First-principles data

| Formula | Space group | Case | Functional | Remark | Result | observed |
|---|---|---|---|---|---|---|
| Ba3S2Se | P-3m1 | - | r2SCAN meta-GGA | - | density 4.485 g/cc; mean NN distance 3.236 Å; lattice constant a 4.592 Å; lattice parameter c 11.26 Å; ⟨d⟩ from the Ba site to its 6 NNs 3.248 Å | - |
| YCo2P2 | I4/mmm | - | DFT (PBEsol) | - | E_form -1.1 eV atom⁻¹ | - |
| InZrCu₄ | F4̄3m | - | PET-OMat-S (machine-learned potential) | - | compression modulus 121 GPa | - |
| Cs₂TeCl₄IBr | I4mm | - | DFT (PBEsol) | - | electron effective mass m* 0.46 m_e | - |
| InB3P4 | P-4m2 | - | DFT (PBEsol) | - | ΘD (elastic) 621.2 K | - |
| CsBrF₂ | R3̄m | -0.75% equibiaxial strain in (0001) | r²SCAN+D3(BJ) | - | cell volume per atom 23 Å^3/atom | - |
| Ruddlesden-Popper barium orthostannate | I4/mmm | - | r2SCAN meta-GGA | - | lattice constant a 4.159 Å; lattice parameter c 13.31 Å; density 6.598 g/cc; mean NN distance 2.235 Å; minimum distance from O to its nearest neighbors 2.066 Å; distance from O to its farthest first-shell neighbor 2.079 Å | a = 4.146, c = 13.29 Å (powder X-ray diffraction); Ba2SnO4 (I4/mmm): density = 6.4 g/cm³ (nanostructure, experimental, nanocrystalline powder, hydrostatic in toluene) |
| B2 CoZr | Pm-3m | - | HSE06 hybrid DFT | not the ground state | computed energy gap 0.0 eV | - |
| CsLi2TaS4 | I-42m | - | DFT (PBEsol) | - | compression modulus 26 GPa | - |
| SrScAgSe₃ | Cmcm | - | r2SCAN meta-GGA | - | εs 27 | - |
| LaCuZnGa2 | I-4m2 | - | AM05 | - | E_form -0.5 eV atom⁻¹ | - |
| Sr₃BiBr₃ | Pm3̄m | - | HISS | - | computed energy gap 2.5 eV | - |
| TaPd2 | I4/mmm | - | DFT (PBEsol) | - | E_form -0.5 eV atom⁻¹ | - |
| Cu₂PbTe₃ | Imm2 | using the Cu₂SnTe₃ cell parameters | DFT (PBEsol) | - | computed energy gap 0.0 eV | - |
| MgCdZn₃S₅ | R3m | +1% equibiaxial strain in (0001) | r2SCAN meta-GGA | - | εs 8 | - |
| Mg₂Ga₂O₅ | R3m | - | TASK | doubtful | directional harmonic mean hole mass ⟨1/mh*⟩⁻¹ 1.934 m_e | - |